Computed values

Sc$_3$ZnAl$_2$ (space group P4/mmm), -3% biaxial strain in the (110) plane | HSE06 | theoretical E$_g$ 0.00 eV
SrAl$_2$O$_4$ (strontium monoaluminate) (space group Ama2) | MS1 | theoretical E$_g$ 4.46 eV; vs experimental value: SrAl2O4 (P21): band gap 6.5 eV
Pb$_2$SnS$_3$ (space group Imm2) | LDA (VWN) | theoretical E$_g$ 0.00 eV
AlBNP (space group Pmc2$_1$), +2% biaxial strain in the (001) plane | AM05 | theoretical E$_g$ 0.62 eV
NaAlSe$_2$ (space group R$\bar{3}$m) | BEEF-vdW | theoretical E$_g$ 1.69 eV
CdAlGaSe$_3$Te (space group P1), +1.5% biaxial strain in the (100) plane | LDA | theoretical E$_g$ 1.47 eV
VCr$_7$ (space group Pm$\bar{3}$) | LDA (VWN) | theoretical E$_g$ 0.00 eV
ordered Ga$_{0.75}$Al$_{0.25}$N (space group I$\bar{4}$2m) | WC | theoretical E$_g$ 2.26 eV; vs experimental value: Ga0.75Al0.25N (alloy, amorphous): optical gap 4.1 eV (film, from transmission cutoff near 300 nm, UV-visible transmission)
In$_4$PN$_2$Sb (space group P$\bar{4}$m2) | HSE12 | theoretical E$_g$ 0.00 eV
IrCuGa4 (space group P4/mmm) | HSE06 | theoretical E$_g$ 0.00 eV
Rh$_3$AsP (space group I2$_1$2$_1$2$_1$), +2.4% biaxial strain in the (100) plane | rev-vdW-DF2 | theoretical E$_g$ 0.00 eV
B3 beryllium telluride | TASK | theoretical E$_g$ 3.13 eV; vs experimental value: band gap 2.8 eV (zinc blende, 300 K, indirect, optical reflection)
ZrTaSi (space group I4/mmm), +4.5% shear strain between [001] and [100] | r2SCAN | theoretical E$_g$ 0.00 eV
WC-type molybdenum monocarbide, -2% biaxial strain in the (0001) plane | TM | theoretical E$_g$ 0.00 eV; vs experimental value: unstrained MoC (NaCl type, Fm-3m): band gap 0 eV (a metal, no gap)
2H-YCuO$_2$, +1% biaxial strain in the (0001) plane, other dimensions held | DD-PBE0 | theoretical E$_g$ 4.39 eV; vs experimental value: unstrained YCuO2 (phase not stated): optical gap 3.5 eV
K$_3$Bi (tripotassium bismuthide) (space group P6$_3$/mmc), on the lattice of K3Sb | HSE06@PBE | theoretical E$_g$ 0.68 eV
YNiAuZn (space group R3m), +1.5% biaxial strain in the (0001) plane | PBEsol | theoretical E$_g$ 0.00 eV
CdHfN$_2$ (space group R$\bar{3}$m) | PBEsol | theoretical E$_g$ 1.72 eV
Ga2AlP2As (space group P-3m1) | HSE06 | theoretical E$_g$ 0.00 eV
Pb$_3$SSe$_2$ (space group C2/c) | HSE06 | theoretical E$_g$ 0.82 eV
ZnLu$_2$O$_4$ (space group Fd$\bar{3}$m) | HSE06 | theoretical E$_g$ 4.18 eV
Co$_2$Fe$_3$ (space group C2/m), +1.2% biaxial strain in the (001) plane | PBEsol+DMFT | theoretical E$_g$ 0.00 eV
In$_2$Sb (space group P6$_3$/mmc), on the lattice of In2Bi | HSE06 | theoretical E$_g$ 0.00 eV
Ba$_3$Bi$_2$O$_5$Se (space group P4/mmm) | evGW@r2SCAN | theoretical E$_g$ 0.73 eV
Ti$_4$Ir$_3$PtGe$_4$ (space group P$\bar{4}$3m) | HSE06 | theoretical E$_g$ 0.00 eV
Ga$_4$BAs$_3$Sb$_2$ (space group Cm) | r2SCAN | theoretical E$_g$ 0.57 eV
Mg$_2$Y$_2$LuIn (space group P$\bar{3}$m1) | MS-PBEl | theoretical E$_g$ 0.00 eV
ordered In$_{0.75}$Al$_{0.25}$As (space group Amm2) | HSE06 | theoretical E$_g$ 0.84 eV
ordered Cs$_{0.5}$Rb$_{0.5}$CdP (space group P4mm), -1.6% biaxial strain in the (001) plane | HSE06 | theoretical E$_g$ 1.12 eV
LuRu2P2 (space group I4/mmm) | HSE06 | theoretical E$_g$ 0.00 eV
YO$_2$ (space group P$\bar{1}$) | HSEsol | theoretical E$_g$ 0.00 eV
Al$_2$Se$_5$ (space group I4/m), +1% biaxial strain in the (001) plane | HISS | theoretical E$_g$ 2.64 eV